compound & space group & system & theory & remark & result & measured \\
\hline
VNiPt2 & P4/mmm & - & optB88-vdW & doubtful: it includes the strain energy of another functional's geometry & formation energy from the elements -0.40 eV/atom & - \\
HfRu$_3$N$_4$ & Pm-3m, #221 & - & hybrid DFT (HSE06) & doubtful: it includes the strain energy of another functional's geometry & formation energy from the elements 0.02 eV/atom & - \\
rock-salt strontium monosulfide & - & - & PBEsol on HSE06 bands with spin–orbit coupling & - & mean mobility of electrons over crystal directions at 300 K 51.68 cm2/V·s; μ$_e$ along the stress axis at 300 K 51.68 cm2/V·s; mean transverse electron mobility (⊥ to the loading axis, 300 K) 51.68 cm2/V·s & - \\
Gd$_3$ScO & Pm-3m, #221 & - & DFT-PBEsol & not the ground state & formation energy from the elements -1.18 eV/atom & - \\
barium monosulfide & P6$_3$/mmc, #194 & - & GW (G₀W₀@HSE06) & - & computed direct band gap 3.882 eV & BaS (phase not stated): smallest direct gap 3.94 eV (2 K, at X) \\
BaAl$_2$Te$_4$ & Cccm, #66 & - & DFT (r2SCAN) & - & m$_e$* 0.34 m_e & - \\
Nb$_3$In & Cmmm, #65 & - & hybrid DFT (HSE06) & doubtful: it includes the strain energy of another functional's geometry & formation energy from the elements -0.01 eV/atom & - \\
HfNiCuIn & F-43m & -3% biaxial strain in the (001) plane & MS0 & - & density of states within about 0.2 eV of the Fermi energy 0.402 states/eV per atom; Fermi-surface average of v$_F$ 4.381 10⁵ m/s; energy difference ΔE with respect to the unstrained lattice 13.43 meV per atom; average in-plane stress (tensile positive) -5.006 GPa & - \\
LiCd$_2$Ti$_6$C$_3$ & Cm, #8 & - & AM05 & doubtful: it includes the strain energy of another functional's geometry & energy relative to the composition-weighted average of LiTi$_2$C and CdTi$_2$C in their R3m forms -21.16 meV per atom & - \\
nickel monosilicide & Pmmn, #59 & [010], [100] shear strain component = +1.5% & DFT-PBEsol & without LO-TO splitting & highest optical phonon frequency at Γ 417 1/cm & NiSi (Pnma): highest zone-centre phonon 398 cm⁻¹ (film, Raman scattering at room temperature) \\
PdAu2Cu9 & P-3m1 & - & r²SCAN+SOC & - & formation energy from the elements -0.08 eV/atom & - \\
Ba3Zn3SbAs2H3 & R3 & - & DFT (r2SCAN) & - & crystal density 5.650 g/cm³; average nearest-neighbor distance 2.152 Å; lattice parameter a 7.631 Å; cell length c 15.43 Å; d$_{avg}$ (Zn site to first-shell neighbours) 1.711 Å & - \\